Formula & Symmetry & Case & Theory & Remark & Result & experiment \\
\hline
h-boron nitride & - & - & DFT (LDA) & - & volume 8.6 Å³/atom & volume = 9.04 Å³/atom (diffraction) \\
SnSi3C2Ge2 & Pmm2, No. 25 & - & MACE-MPA-0 (machine-learned potential) & doubtful: it relaxed to a cell whose proportions differ from the given one's by over 8% & shear modulus (Hill average) 26.63 GPa; Young's modulus (Hill average) 72.57 GPa; Poisson's ratio (Hill average) 0.362; longitudinal speed of sound in a polycrystal 5.144 km/s; transverse speed of sound in a polycrystal 2.389 km/s; elastic Debye temperature 314.3 K & - \\
Ba3HfSn2O9 & P4/mmm & - & DFT-PBE & - & hole mass (harmonic mean over directions) 1.563 m_e & - \\
MnFeNi & Imm2 & -2.4% biaxial strain in the (001) plane & DFT-PBEsol & doubtful & longest distance from Mn to its first shell of neighbours 2.551 Å; strain normal to the (001) plane 1.731 % & - \\
calcium tungstate & I4_1/a, No. 88 & - & MACE-MPA-0 (machine-learned potential) & - & volume 13.7 Å³/atom & volume = 13.03 Å³/atom (diffraction) \\
Mg2TiGeO6 & R3, No. 146 & - & rigid-ion Morse (force field) & - & shear modulus (Hill average) 84.60 GPa; Young's modulus (Hill average) 218.7 GPa; elastic constant C11 349.6 GPa; elastic constant C12 136.4 GPa; elastic constant C13 85.53 GPa; elastic constant C33 284.1 GPa & - \\
HgZnTe2 & R3m, No. 160 & - & DFT-r2SCAN & - & calculated band gap 0.37 eV & - \\
Hf3TiAl2C2 & P3m1, No. 156 & +0.75% biaxial strain in the (10-10) plane & DFT-r2SCAN & - & volume 16.1 Å³/atom & - \\
CdZnPbGeO6 & R3, No. 146 & on the lattice of CdZnSnGeO6 & DFT-PBE & - & electron effective mass 0.16 m_e & - \\
half-Heusler LiMgP & - & +1% uniaxial strain along [110] & DFT-PBEsol & - & energy relative to the unstrained cell 0.519 meV/atom; uniaxial stress, positive in tension 1.019 GPa & - \\
Rb2PtS2 & Immm & - & DFT-PBE & without LO-TO splitting & highest zone-center phonon 332 cm-1 & - \\
SnIn2S2Te2 & I-4m2, No. 119 & - & PET-MAD-S 1.6 (machine-learned potential) & - & volume 27.9 Å³/atom & - \\